{"formula": "Ba2O6SnTi", "sg": "Fm-3m, cubic", "xc": "DFT (PBEsol)", "volume [Å³/atom]": 13.4}
{"formula": "MgO4V2", "sg": "Imma, orthorhombic", "xc": "DFT (PBE)", "cell parameter a [angstrom]": 5.876, "cell parameter along the b axis [angstrom]": 6.004, "lattice parameter c [angstrom]": 8.517, "density ρ [g/cm³]": 4.204, "mean nearest-neighbor separation [angstrom]": 1.941, "shortest V nearest-neighbor distance [angstrom]": 1.883, "experiment": "MgO4V2 (spinel, Fd-3m): density 4.246 g/cm³ (X-ray density)"}
{"formula": "AgCuIn2Pt4", "sg": "P4/mmm, tetragonal", "xc": "DFT-LDA", "formation enthalpy [eV per atom]": -0.35}
{"formula": "NaTiSSe", "sg": "Pmm2", "case": "+1% biaxial strain in the (001) plane", "xc": "DFT (r2SCAN)", "density of states N(E) averaged over approximately E_F ± 0.2 eV [states/eV per atom]": 0.259, "mean Fermi velocity ⟨v_F⟩ [10⁵ m/s]": 0.889, "spin polarisation near the Fermi level [%]": 99.27, "largest local spin magnetic moment μ_spin [Bohr magnetons]": 0.925}
{"formula": "CuGaO2", "sg": "R3m, rhombohedral", "xc": "DFT (PBE)", "volume [Å³/atom]": 12.6, "experiment": "CuGaO2 (R-3m): volume 11.32 Å³/atom (diffraction)"}
{"formula": "CoNi3Si4", "sg": "Pm, monoclinic", "case": "-1.5% isotropic strain within the (010) plane", "xc": "optB88-vdW", "density of states N(E) averaged over approximately E_F ± 0.2 eV [states/eV per atom]": 0.264}
{"formula": "B2 AlRu", "xc": "DFT-LDA", "volume [Å³/atom]": 12.9, "experiment": "volume 13.39 Å³/atom (diffraction)"}
{"formula": "O6ReW", "sg": "Pmma, orthorhombic", "case": "ε_[100] = +3%, uniaxial", "xc": "PET-OMAD-S (machine-learned potential)", "strain energy per atom [meV/atom]": 8.395, "uniaxial stress (+ tensile, − compressive) [GPa]": 6.775}
{"formula": "VTe2", "case": "sheet", "xc": "DFT (PBE)", "work function φ [eV]": 4.57}
{"formula": "CInNbY", "sg": "P6_3mc, hexagonal", "xc": "SevenNet-0 (machine-learned potential)", "elastic modulus C44 [GPa]": 35.39}
{"formula": "Ge2SeTe", "case": "two-dimensional crystal, in-plane uniaxial ε = +2%, ⊥ shortest lattice translation", "xc": "r²SCAN+rVV10", "directionally averaged hole effective mass (harmonic mean) [m_0]": 0.163, "strain energy per atom [meV/atom]": 0.788, "in-plane uniaxial stress (+ tensile, − compressive) [N/m]": 0.649}
{"formula": "MoNbO5", "sg": "Amm2, orthorhombic", "xc": "PET-OMat-S (machine-learned potential)", "volume [Å³/atom]": 14.1}
{"formula": "CdTe2Zn", "sg": "P4/mmm, tetragonal", "xc": "DFT (PBE)", "density of states N(E) averaged over approximately E_F ± 0.2 eV [states/eV per atom]": 0.503, "mean Fermi velocity ⟨v_F⟩ [10⁵ m/s]": 4.918}
{"formula": "BaO6SnSrZr", "sg": "F-43m, cubic", "xc": "DFT (PBEsol)", "calculated bandgap energy [eV]": 4.22}
{"formula": "BaO9Ru3Sr2", "sg": "P4/mmm, tetragonal", "xc": "DFT (PBEsol)", "cell parameter a [angstrom]": 3.941, "lattice parameter c [angstrom]": 11.79, "density ρ [g/cm³]": 6.891, "mean nearest-neighbor separation [angstrom]": 2.119, "shortest Ru–neighbor distance in the first coordination shell [angstrom]": 1.937, "maximum first-shell Ru–neighbour separation r_max [angstrom]": 1.996}
{"formula": "NTa", "sg": "P6_3mc, hexagonal", "xc": "BLYP", "density of states N(E) averaged over approximately E_F ± 0.2 eV [states/eV per atom]": 0.223, "mean Fermi velocity ⟨v_F⟩ [10⁵ m/s]": 2.924}
{"formula": "Ni2CuSn", "sg": "Pm-3m", "xc": "PET-OMat-S (machine-learned potential)", "volume [Å³/atom]": 13.4, "experiment": "Ni2CuSn (Fm-3m): volume 13.05 Å³/atom (diffraction)"}
{"formula": "O6Pb2RuZr", "sg": "Fm-3m, cubic", "xc": "MACE-MPA-0 (machine-learned potential)", "remark": "without LO-TO splitting", "highest phonon wavenumber at q = 0 (without LO–TO splitting) [1/cm]": 756}
{"formula": "As4Fe4RbSr", "sg": "C2/m, monoclinic", "xc": "DFT (PBEsol)", "remark": "doubtful", "largest local spin magnetic moment μ_spin [Bohr magnetons]": 1.192}
{"formula": "PbSe5Zn4", "sg": "R3m, rhombohedral", "xc": "DFT (PBEsol)", "volume [Å³/atom]": 24.9}
{"formula": "S4VZr", "sg": "P-3m1, trigonal", "case": "with the lattice vectors of HfZrS4", "xc": "PBE+D3(BJ)", "density of states N(E) averaged over approximately E_F ± 0.4 eV [states/eV per atom]": 0.497, "spin polarisation near the Fermi level [%]": 83.76, "largest local spin magnetic moment μ_spin [Bohr magnetons]": 1.263}
{"formula": "HfN5Nb2Ta2", "sg": "I4mm, tetragonal", "xc": "SevenNet-0 (machine-learned potential)", "formation enthalpy [eV per atom]": -1.21}
{"formula": "AlInO3", "sg": "P6_3/mmc, hexagonal", "case": "+0.75% isotropic strain within the (0001) plane", "xc": "DFT (PBE)", "directionally averaged hole effective mass (harmonic mean) [m_0]": 1.442}
{"formula": "B3 BeSe", "xc": "GFN1-xTB (tight binding)", "volume [Å³/atom]": 17.0}